According to DD-r2SCANH with spin-orbit coupling, orthorhombic RbPSe6 (space group #29) (geometry: r2SCAN-rVV10) has a calculated energy gap of 2.89 eV.
According to HSE06 with spin-orbit coupling, 1T-ZrSe2 (space group P-3m1) (on the r2SCAN+rVV10 structure) has a calculated energy gap of 0.81 eV. When it is measured, the band gap is 1.1 eV (1T).
At the LC-ωPBE level, orthorhombic CsYZnSe3 (space group #63) (geometry: r2SCAN-rVV10) shows a calculated energy gap of 7.71 eV. Measurements on it find a band gap of 2.29 eV ((001) face, optical).
At the r2SCAN0 level, Tl2Ba2CaCu2O8 (space group I4/mmm) shows a calculated energy gap of 2.22 eV.
According to B3LYP, orthorhombic Ba3Dy2P4S16 (space group #60) (remark: 4f levels left out) has a calculated energy gap of 3.85 eV.
At the r2SCAN0 level, cubic Li2O (space group #225) shows a calculated energy gap of 7.90 eV. When it is measured, the optical gap is 6.6 eV (optical absorption).
At the PBE0 level, orthorhombic Ba2SmInTe5 (space group #36) (remark: 4f levels left out) shows a calculated energy gap of 2.04 eV.
At the PBE0 level, orthorhombic Ag2WO4 (space group #34) (r2SCAN-optimized structure) shows a calculated energy gap of 3.64 eV. Measurements on it find an optical gap of 3.22 eV (at an unstated temperature, on a commercial sample).
According to HSE06 with spin-orbit coupling, Rh2S3 (space group Pbcn) (on the r2SCAN structure) has a calculated energy gap of 1.14 eV. In the lab, it shows a band gap of 0.8 eV (300 K, thermal activation).
According to r2SCANh, tetragonal BaTiO3 (space group #99) (r2SCAN-optimized structure) has a calculated energy gap of 3.05 eV. When it is measured, the band gap is 3.2 eV (tetragonal).
At the r2SCAN0 level, orthorhombic PbVO3Cl (space group #62) (geometry: r2SCAN-rVV10) shows a calculated energy gap of 4.11 eV. Measurements on PbVO3Cl (Pnma) find a band gap of 2.25 eV (powder, diffuse reflectance).
At the B3LYP level, triclinic K2Mo2O7 (space group #2) shows a calculated energy gap of 5.26 eV.
At the B3LYP level, triclinic Tl4Nb2S11 (space group #2) shows a calculated energy gap of 2.58 eV.
At the QSGW level, tetragonal TlSe (geometry: r2SCAN-rVV10) shows a calculated energy gap of 0.96 eV. Measurements on TlSe (I4/mcm) find a band gap of 0.74 eV (298 K).
At the vdW-DF3-opt2 level, tetragonal Sm2Ti2O5S2 (space group #139) (remark: 4f levels left out) shows a calculated energy gap of 0.76 eV. Measurements on Sm2Ti2O5S2 (I4/mmm) find a band gap of 2.0 eV (approximate value).
According to G0W0@r2SCAN, rock-salt YN (r2SCAN-optimized structure) has a calculated energy gap of 1.12 eV. Experiment gives it a band gap of 1.5 eV.
According to r2SCANh, baryte (BaSO4) has a calculated energy gap of 7.98 eV.
At the PBE0 level, α-FeP4 (space group P21/c) (on the r2SCAN structure) shows a calculated energy gap of 2.72 eV. Experiment gives it a band gap of 0.32 eV (monoclinic, 300 K, thermal gap, twice the resistivity activation energy, resistivity vs temperature).
At the G0W0@PBE level, alpha-TeO2 (space group #92) (r2SCAN-optimized structure) shows a calculated energy gap of 4.36 eV. Measurements on it find an optical gap of 3.5 eV.
At the revPBE+D3 level, orthorhombic NaGe3P3 (space group #26) shows a calculated energy gap of 1.00 eV. In experiments on it, the band gap is 2.06 eV (powder, diffuse reflectance).
At the LAK level, inverse spinel NiFe2O4 (space group #74) shows a calculated energy gap of 1.06 eV.
According to G0W0@r2SCAN, SrBi2O6 (space group P-31m) (on the r2SCAN structure) has a calculated energy gap of 3.14 eV. Experimentally, SrBi2O6 (P-31m) has an optical gap of 2.0 eV (diffuse reflectance).
At the HISS level, Na2Ta4O11 (space group R-3c) (on the r2SCAN structure) shows a calculated energy gap of 5.84 eV. Measurements on it find a band gap of 4.3 eV (powder).
At the OFR2 level, chalcopyrite CuAlSe2 shows a calculated energy gap of 1.19 eV. In the lab, it shows a band gap of 2.7 eV (chalcopyrite, direct).
According to HSEsol, Cs2AgBiCl6 double perovskite (space group #225) has a calculated energy gap of 2.67 eV. In the lab, Cs2AgBiCl6 (Fm-3m) shows a band gap of 2.77 eV (elpasolite (double perovskite), powder, indirect).
At the G0W0@r2SCAN, plus r2SCAN's shift by spin-orbit coupling level, rock-salt CsF (r2SCAN-optimized structure) shows a calculated energy gap of 9.04 eV. Experimentally, it has a band gap of 9.8 eV (single crystal, direct).
According to PBE0, orthorhombic Ba5(BO3)3F (space group #62) has a calculated energy gap of 6.35 eV. As measured, it has an optical gap of 5.3 eV (orthorhombic, Sr5(BO3)3F type, single crystal, 300 K, optical absorption).
According to r2SCANh, α-Fe2O3 (space group #167) has a calculated energy gap of 2.86 eV. Experimentally, it has a band gap of 2.2 eV (hematite, direct).
At the PBE0 level, α-SrSiO3 (space group #15) shows a calculated energy gap of 7.16 eV.
According to HSE06 hybrid DFT, K2Si4O9 wadeite has a calculated energy gap of 6.59 eV.
According to PBE0, trigonal BaCu2GeS4 (space group #152) has a calculated energy gap of 3.16 eV. Experimentally, it has a band gap of 2.49 eV (UV-vis diffuse reflectance).
At the r2SCANh level, monoclinic Li2In2GeSe6 (space group #9) (geometry: r2SCAN-rVV10) shows a calculated energy gap of 2.20 eV. Experimentally, it has a band gap of 2.3 eV (powder).